Calculated properties

At the rev-vdW-DF2 level, Nb2ZrTi2N5 [Cm] shows a N(E) within ~0.2 eV of EF of 0.401 states/eV per atom.

At the GGA-PBE level, YScTa2O8 [P2, #3] (-1.6% (001) biaxial strain) (remark: doubtful) shows an effective mass of electrons of 1.55 m0.

According to GGA-PBEsol, Pd3NiSi4 [R3, #146] has an atomic volume of 13.3 Å3/atom.

According to MS2, Nb2CSi [Pmmn] (at 12 GPa) has a N(E) within ~0.2 eV of EF of 0.500 states/eV per atom.

According to SevenNet-l3i5 (machine-learned potential), ordered Cd0.5Hg0.5Te0.875Se0.125 [P3m1, #156] (+0.8% (10-10) biaxial strain) has an energy relative to the unstrained structure of 0.724 meV per atom and an average in-plane stress (tensile positive) of 0.403 GPa.

At the r²SCAN level, MnMoH [P3m1, #156] shows a N(E) within ~0.2 eV of EF of 0.692 states/eV per atom and an average vF of 2.925 10⁵ m/s.

As measured, unstrained CO2 (solid, Pa-3) has a density of 1564 kg/m³ (194.75 K, solid at sublimation point). At the GGA-PBEsol level, carbon dioxide [Ima2, #46] (-2% (010) biaxial strain) shows a lattice parameter along the a axis of 8.428 Å, a unit cell dimension b of 6.565 Å, a c lattice constant of 3.956 Å, a ρ of 2.671 g cm⁻³, an average nearest-neighbor distance of 1.378 Å and a smallest first-neighbour distance of carbon of 1.371 Å.

At the MACE-MPA-0 (machine-learned potential) level, ordered Cd0.5Zn0.5Sc2O4 [F-43m, #216] shows a speed of sound (longitudinal, polycrystalline) of 7.005 km s⁻¹, an aggregate shear-wave velocity VS of 3.587 km s⁻¹ and an elastic-constant Debye temperature TD of 511.8 K.

Measurements on Ta2O5 (phase not stated) find a band gap of 4.0 eV (n-type). At the HSE06@PBE level, tantala [I4/mmm, #139] (under 2.5 GPa) shows a theoretical band gap of 3.52 eV.

At the Tersoff (force field) level, Ge7Si [P3m1] (-2.25% uniaxial strain along [11-20], other dimensions held) shows an energy relative to the unstrained structure of 5.717 meV per atom and an applied uniaxial stress (σ > 0 for tension) of -3.691 GPa.

At the PET-MAD-S 1.6 (machine-learned potential) level, MgGa2GeN4 [Pmm2, #25] shows an atomic volume of 11.6 Å3/atom.

According to HSE06@PBE, NaAlAsI [Fmmm] (-0.5% biaxial strain in the (010) plane) has a theoretical band gap of 1.88 eV.

As measured, TaSe2 (1T, P-3m1) at ambient pressure has a density of 8.569 g/cm³. As measured, TaSe2 (P-3m1) at ambient pressure has a = 3.475, c = 6.278 Å (powder XRD). According to PBE+D3(BJ), 1T-tantalum diselenide [P-3m1, #164] (under 2 GPa) has a lattice parameter along the a axis of 3.412 Å, a c lattice constant of 6.010 Å, a ρ of 9.286 g cm⁻³, an average nearest-neighbor distance of 2.585 Å and a Ta-site bond length averaged over the 6 nearest neighbours of 2.585 Å.

At the GLLB-SC level, a 2D sheet of ordered Sn0.5Ge0.5S0.5Se0.5 (uniaxial strain of -1% parallel to the shortest primitive vector) shows a theoretical band gap of 1.29 eV.

According to GGA-PBE, Hf2TaC3 [I4/mmm, #139] has an E_form of -0.91 eV/atom.

Experimentally, Ti (P63/mmc) has a band gap of 0 eV (a metal, no gap). According to RPBE, alpha-titanium [P6_3/mmc, #194] has a theoretical band gap of 0.00 eV.

According to GGA-PBEsol, Cu2CdSnO4 [P-3m1, #164] (-3% strain along [1-100], no Poisson relaxation) has a spin polarisation of the electronic states near the Fermi level of -32.65 %, a largest local spin magnetic moment μ_spin of 0.170 μB and an applied uniaxial stress (σ > 0 for tension) of -4.159 GPa.

At the PBE+U level, SrNi2HfO6 [R-3c, #167] shows an E_form of -2.31 eV/atom.

At the vdW-DF2 level, AlBAs2 [Pmm2, #25] shows a theoretical Eg^dir of 0.731 eV.

At the r²SCAN level, ordered Cd0.5Mg0.5CS3 [R-3, #148] (+1% (0001) biaxial strain) shows an atomic volume of 19.4 Å3/atom.

Experimentally, unstrained HfSe2 (1T, P-3m1) has a smallest direct gap of 2.02 eV (reflectivity). At the r2SCAN+rVV10 level, 1T-hafnium diselenide [P-3m1, #164] (+0.75% (0001) biaxial strain) shows a theoretical Eg^dir of 1.738 eV.

At the PBE+D4 level, a sheet of GaTe (+3% biaxial strain in its plane) shows a CBM depth below vacuum of 3.98 eV.

When LiAlO2 (P41212) at ambient pressure is measured, the volume is 10.52 Å³/atom (diffraction). At the r2SCAN+D3(BJ) level, α-lithium aluminum oxide (under 6 GPa) shows an atomic volume of 7.7 Å3/atom.

At the PBE+U level, K2Y2V3O10 [I4/mmm] shows an atomic volume of 12.8 Å3/atom.